Computed values

Task: estimate the GGA-PBEsol result for Ir2Sb2TeS [P21].
Answer: hole effective mass (harmonic mean over directions) 0.327 m_e and alloy formation enthalpy from the P213 parent compounds IrSbTe and IrSbS 67.92 meV atom⁻¹

Task: estimate the mBEEF result for Li_Te[0] (next to 2 Bi, 3 Li and 1 Y) in Li2YBiTe4 [P2/m] (32-atom simulation cell).
Answer: net spin magnetisation per cell 1.002 μB and maximum site-projected spin moment 0.176 μB

Task: estimate the r2SCAN+SOC result for Zr_Sc in Sc2RuNi [Fm-3m] (1 out of 16).
Answer: energy of substitution -0.02 eV

Task: estimate the PET-OMat-S (machine-learned potential) result for Nb3W4Mo4 [C2/m].
Answer: Voigt–Reuss–Hill shear modulus 96.65 GPa, E_VRH 256.4 GPa, Poisson's ratio (Hill) 0.326, longitudinal sound velocity v_l (polycrystalline) 5.418 km/s, shear sound speed (polycrystalline) 2.751 km/s and elastic Debye temperature θ_D 360.4 K

Task: estimate the r²SCAN result for Hf2Ge [I4/mcm].
Answer: unit-cell parameter a 6.594 Å and c-axis lattice parameter 5.269 Å
As measured, Hf2Ge (I4/mcm) has a = 6.574, c = 5.361 Å (CuAl2 type).

Q: What does PBEsol+U give for a (11-20)-oriented film of V3PO7 (≈8-Å-thick layer, indices in the ordered crystal's lattice basis)?
A: The ionization potential is 4.60 eV.

Task: estimate the HSE result for the (110) surface of Rh5CoAl4 [P4/mmm] (4.2 Å film).
Answer: net magnetic moment μ 0.36 μB/atom

Q: What does GGA-PBEsol give for the (010) face of Al4PAsSb2 [Cm] (10.4 Å thick)?
A: The theoretical energy band gap is 0.58 eV.

Task: estimate the BEEF-vdW result for the (110) face of MnFe3Ni2 [P4mm] (8.0 Å thick).
Answer: mean density of states in a window of roughly ±0.2 eV centred on E_F 1.020 states/eV per atom, spin polarization P close to the Fermi level -69.56 % and maximum site-projected spin moment 3.650 μB

Task: estimate the r²SCAN result for the (110) surface of Hf3TaNi2 [Fmm2] (6.6 Å film).
Answer: surface energy 2.32 J m⁻²

Q: What does PBEsol+SOC give for a (0001) film of Ti3Mo2 (about 9 Å thick ({111} on the underlying cubic axes))?
A: The mean density of states in a window of roughly ±0.2 eV centred on E_F is 1.296 states/eV per atom.

Q: What does r2SCAN+rVV10 give for Nb_Cr[0] in Nb2Cr [I4/mmm] (27-atom simulation cell)?
A: The mean density of states in a window of roughly ±0.4 eV centred on E_F is 1.062 states/eV per atom.

Task: estimate the r2SCAN+rVV10 result for Cl substituting for S in K2CuVS4 [Fddd] (1 in 16).
Answer: energy of substitution -0.23 eV

Q: What does HSE give for the (001) face of SrGa2Al [Pnma] (11.4 Å thick) (remark: doubtful)?
A: The mean density of states in a window of roughly ±0.2 eV centred on E_F is 0.332 states/eV per atom.

Q: What does HSEsol give for Ga_Pt (next to 8 Ni and 4 Pt) in Co2Pt5Ni5 [C2/m] (1 out of 15) (remark: doubtful: the cells may be in different spin or electronic states, so their differences needn't come from the stated change)?
A: The mean density of states in a window of roughly ±0.4 eV centred on E_F is 0.304 states/eV per atom, the spin polarization P close to the Fermi level is -27.57 % and the net spin magnetisation per cell is 31.56 μB.

Q: What does HISS give for As_P (site 4 of 4) in RuSi4P4 [P1] (1 out of 24)?
A: The theoretical largest eigenvalue gap in the neighborhood of the Fermi level is 2.596 eV and the theoretical energy separation between the highest filled and lowest empty states is 2.596 eV.
Experimentally, undoped RuSi4P4 (P1) has an optical gap of 1.9 eV (at an unstated temperature, by diffuse reflectance).

Q: What does GGA-PBEsol give for the (001) face of MoSn2O6 [P42/mnm] (19.4 Å thick) (remark: doubtful)?
A: The surface energy is 0.23 J m⁻².

Q: What does HISS+SOC give for the (001) face of CsKO [C2/m] (6.8 Å thick) (remark: doubtful: it includes the strain energy of another functional's geometry)?
A: The surface energy is 0.13 J m⁻².

Q: What does HSE give for Sn_Al in AgCdAlTe3 [Cm] (1 out of 6)?
A: The theoretical largest eigenvalue gap in the neighborhood of the Fermi level is 0.571 eV.

Q: What does HSE give for TiNbNi2 [Imma]?
A: The mean density of states in a window of roughly ±0.4 eV centred on E_F is 0.441 states/eV per atom and the alloy formation enthalpy from the P4/nmm parent compounds TiNi and NbNi is -52.03 meV atom⁻¹.

Q: What does PBEsol+DMFT give for V4ZnC2S [P-6m2]?
A: The maximum PM-phase persistent d-shell moment is 0.177 μB, the largest instantaneous d-shell moment m_inst is 1.812 μB and the ratio of the quasiparticle effective mass to the band mass is 1.231.

Q: What does HSE give for the (11-20) face of Co2NiCu [P3m1] (4.9 Å thick) (remark: doubtful: it includes the strain energy of another functional's geometry)?
A: The surface energy is 1.66 J m⁻².

Task: estimate the AM05 result for Hf substituting for Y (site 1 of 2) in hexagonal YGaO3 [P63cm] (1 in 6) (remark: doubtful: it includes the strain energy of another functional's geometry).
Answer: energy of substitution 1.01 eV

Task: estimate the TASK result for the (100) face of Pt4CuSn [C2/m] (8.8 Å thick).
Answer: E_vac − E_F 4.82 eV

Task: estimate the PET-MAD-S 1.6 (machine-learned potential) result for Zn_Mg in Mg2HfPd9 [P4/mmm] (1 out of 4).
Answer: energy of substitution 0.55 eV

Task: estimate the GGA-PBEsol result for the (010) face of La2CuSn6 [Amm2] (8.9 Å thick).
Answer: mean density of states in a window of roughly ±0.2 eV centred on E_F 0.515 states/eV per atom

Q: What does HSE give for Co_Pt (7-fold site) in SrPt3Si2 [P63/mmc] (1 out of 18)?
A: The energy of substitution is 1.81 eV.

Task: estimate the r²SCAN result for a substitutional vanadium impurity at the Si site (10-fold site) in pentaniobium trisilicide [Fmmm] (1 out of 12).
Answer: mean density of states in a window of roughly ±0.4 eV centred on E_F 0.447 states/eV per atom

Task: estimate the HSE result for As_Te (next to 3 Ba, 2 Ca and 1 Sr) in Ba2SrCaTe4 [P2/m] (6.25% As doping).
Answer: unit-cell parameter a 8.333 Å, unit-cell parameter b 4.800 Å, c-axis lattice parameter 8.251 Å, average bond length at the dopant site (6 nearest neighbors) 3.333 Å and ΔV_atom/V_atom -0.723 %

Task: estimate the r²SCAN result for a neutral Hg-on-S antisite (next to 1 Hg and 3 Mg) in Mg2Hg2ZnS5 [Cm] (30-atom cell, from the pure elements) (remark: doubtful: two programs disagree under PBEsol).
Answer: ΔE_f 3.86 eV

Task: estimate the r²SCAN result for S substituting for N (site 2 of 2) in Al8C3N4 [R-3m] (1 in 12).
Answer: unit-cell parameter a 3.240 Å, c-axis lattice parameter 56.01 Å, average bond length at the dopant site (4 nearest neighbors) 2.284 Å and ΔV_atom/V_atom 2.879 %

Task: estimate the SevenNet-0 (machine-learned potential) result for Cu8P [I4/mmm].
Answer: bulk modulus B_0 135 GPa